First-principles data

Sr$_{3}$Co$_{2}$N$_{3}$ in I4/mmm
functional: r2SCAN
mean atomic volume: 18 Å^3/atom

antiperovskite La$_{3}$InC
functional: r²SCAN+rVV10
mean atomic volume: 29 Å^3/atom

LaCdTl in P6$_{3}$mc
functional: PBE
mass density: 8.70 g cm⁻³
energy relative to competing phases: -26 meV/atom
cohesive energy E$_{c}$: 2.74 eV/atom
density of states at the Fermi level: 0.14 per eV per atom

Nb$_{6}$Fe$_{16}$Al$_{4}$Si$_{3}$ in I4/mmm
functional: r2SCAN
mass density: 7.08 g cm⁻³
energy relative to competing phases: 138 meV/atom
cohesive energy E$_{c}$: 5.07 eV/atom
density of states at the Fermi level: 0.70 per eV per atom

SrAu2O2 in I41/amd
functional: r2SCAN
mass density: 9.73 g cm⁻³
energy relative to competing phases: 158 meV/atom
cohesive energy E$_{c}$: 4.10 eV/atom

Os$_{2}$TiGa in Fm$\bar{3}$m, compare: mixture
functional: RPBE against the same mixture
RPBE energy relative to the mixture of competing phases: 92 meV/atom

K$_{2}$COS$_{2}$·2H$_{2}$O in P1
functional: r2SCAN
heat of formation: -1.1 eV/atom

CsKPd in P$\bar{6}$2m
functional: PBE
magnetic moment: 0.0 Bohr magnetons per atom

gallium orthoarsenate (GaAsO$_{4}$) in I4$_{1}$md
functional: r2SCAN
mean atomic volume: 10 Å^3/atom
observed: GaAsO4 (P3121): volume 13.61 Å³/atom (173 K, diffraction)

KPbAs in P63mc
functional: PBE
mean atomic volume: 35 Å^3/atom

MoRuP in Pnma
functional: r2SCAN
mass density: 9.36 g cm⁻³
cohesive energy E$_{c}$: 5.67 eV/atom
density of states at the Fermi level: 0.41 per eV per atom

NiMnS$_{2}$ in R$\bar{3}$m
functional: HSE06
computed minimum vertical gap between the valence and conduction bands: 2.49 eV
mass density: 4.62 g cm⁻³

RbTlTe$_{2}$ in I$\bar{4}$m2
functional: r2SCAN
heat of formation: -0.6 eV/atom

CsNiCoF7 in P4mm
functional: r²SCAN+U
largest atomic magnetic moment: 3.07 μB
saturation magnetisation μ_0M_s: 0.00 T
energy of the lowest non-ferromagnetic order relative to the ferromagnetic state: -31 meV per magnetic atom

Ba$_{2}$Sr$_{2}$Ta$_{2}$O$_{9}$ in P$\bar{3}$m1
functional: r²SCANh
computed energy gap: 4.9 eV

Mn$_{5}$O$_{8}$ in R$\bar{3}$m
functional: r²SCAN+U
mass density: 4.70 g cm⁻³
energy relative to competing phases: 113 meV/atom
observed: Mn5O8 (monoclinic, C2/m): density 4.85 g/cm³ (293 K)

Pt3Te2Se4 in C2/m
functional: r2SCAN
mass density: 8.45 g cm⁻³
energy relative to competing phases: 15 meV/atom

CuGeSiO$_{5}$ in Imm2
functional: r²SCAN+rVV10
mass density: 3.57 g cm⁻³
energy relative to competing phases: 106 meV/atom
cohesive energy E$_{c}$: 5.36 eV/atom

BaTi$_{2}$N$_{2}$Se$_{2}$ in Immm
functional: r2SCAN
computed energy gap: 0.3 eV

Hg2OF2 in Cmcm
functional: r2SCAN
heat of formation: -1.2 eV/atom

Sc$_{2}$CS in P6$_{3}$/mmc
functional: r²SCAN+rVV10
mean atomic volume: 15 Å^3/atom

rubidium lead fluoride (RbPbF$_{3}$) in R3c
functional: HSE06+D3
heat of formation: -2.6 eV/atom

CsBe$_{2}$F$_{5}$ in P321
functional: PBE
mean atomic volume: 17 Å^3/atom
observed: CsBe2F5 (P4132): volume 15.62 Å³/atom (diffraction)

La$_{2}$MgBi$_{4}$ in P$\bar{4}$m2
functional: r2SCAN
bulk modulus K: 47 GPa

Na2BeSi3 in Pmma
functional: r²SCAN+rVV10
mass density: 1.92 g cm⁻³
energy relative to competing phases: 46 meV/atom
cohesive energy E$_{c}$: 3.43 eV/atom
density of states at the Fermi level: 0.08 per eV per atom

CsCu2IBr2 in Pm
functional: HSE06
computed minimum vertical gap between the valence and conduction bands: 3.29 eV

NiReO$_{4}$ in C2/m
functional: r2SCAN
largest atomic magnetic moment: 1.55 μB
saturation magnetisation μ_0M_s: 0.00 T
energy of the lowest non-ferromagnetic order relative to the ferromagnetic state: -44 meV per magnetic atom

OsVF$_{8}$ in P2/c
functional: r²SCAN+U
heat of formation: -2.4 eV/atom

Cs$_{2}$HBr in R$\bar{3}$m
functional: r²SCAN+rVV10
mean atomic volume: 39 Å^3/atom

NbAl$_{4}$ in P4/nmm, compare: mixture
functional: LDA against the same mixture
energy above the competing phase assemblage in the local-density approximation: 27 meV/atom

HfNi$_{3}$Au$_{2}$ in Cc, spin-restricted
functional: r2SCAN
bulk modulus K: 196 GPa

(H3O)Ca(HSO4)3 in R3c
functional: evGW0
computed energy gap: 10.2 eV